* Lu2NbRu2Os (P4/mmm): DFT-r2SCAN cell volume per atom 17.4 Å3/atom
* trigonal Zn₁₄I₂O₂₁ (P3̄): DFT-r2SCAN cell volume per atom 10.7 Å3/atom
* tetragonal LaRu₄B₄ (P4₂/n): DFT-r2SCAN cell volume per atom 12.7 Å3/atom [measured: volume 12.68 Å³/atom (diffraction)]
* trigonal BaGaBi (P3̄m1): r2SCAN+rVV10 cell volume per atom 33.6 Å3/atom
* triclinic CsAu₂F₇ (P1): DFT-r2SCAN cell volume per atom 19.2 Å3/atom
* MgPtSn (F-43m): r2SCAN+rVV10 cell volume per atom 20.6 Å3/atom
* Cs4RbAu2Cl3 (P4/mmm): r2SCAN+rVV10 cell volume per atom 34.4 Å3/atom
* monoclinic NiGeS (Cc): DFT-r2SCAN cell volume per atom 16.2 Å3/atom
* trigonal SrAlGeH (P3m1): DFT-r2SCAN cell volume per atom 19.4 Å3/atom
* YCdTe (P4/nmm): DFT-r2SCAN cell volume per atom 27.8 Å3/atom
* D022 niobium trialuminide (I4/mmm): DFT-r2SCAN cell volume per atom 15.8 Å3/atom
* monoclinic ZnGaSiN₃ (Cc): DFT-HSE06 cell volume per atom 10.7 Å3/atom
* orthorhombic RbAl₃P₆O₂₀ (C222₁): DFT-r2SCAN cell volume per atom 12.8 Å3/atom [measured: volume 12.64 Å³/atom (diffraction)]
* Ge2TeSe (Cm): r2SCAN+rVV10 cell volume per atom 25.1 Å3/atom
* ScAuSi (F-43m): DFT-r2SCAN cell volume per atom 19.4 Å3/atom [measured: ScAuSi (P-6m2): volume 17.42 Å³/atom (diffraction)]
* monoclinic YCCl (C2/m): r2SCAN+rVV10 cell volume per atom 20.0 Å3/atom
* hexagonal MgB (P6₃/mmc): r2SCAN+rVV10 cell volume per atom 12.6 Å3/atom
* cubic antiperovskite Ni₃GaN: DFT-r2SCAN cell volume per atom 10.5 Å3/atom
* tetragonal TaNi₄ (I4/m): DFT-PBE cell volume per atom 12.1 Å3/atom
* La2C2S (C2/m): DFT-r2SCAN cell volume per atom 20.5 Å3/atom
* MoPt2-type VPt₂ (Immm): DFT-r2SCAN cell volume per atom 14.4 Å3/atom [measured: volume 14.39 Å³/atom (diffraction)]
* SnI2 (P42/mmc): r2SCAN+rVV10 cell volume per atom 42.1 Å3/atom
* Ca2PdH6 (Fm-3m): DFT-r2SCAN cell volume per atom 10.4 Å3/atom
* orthorhombic Cs₃AgSi₄ (Pmmn): DFT-r2SCAN cell volume per atom 35.7 Å3/atom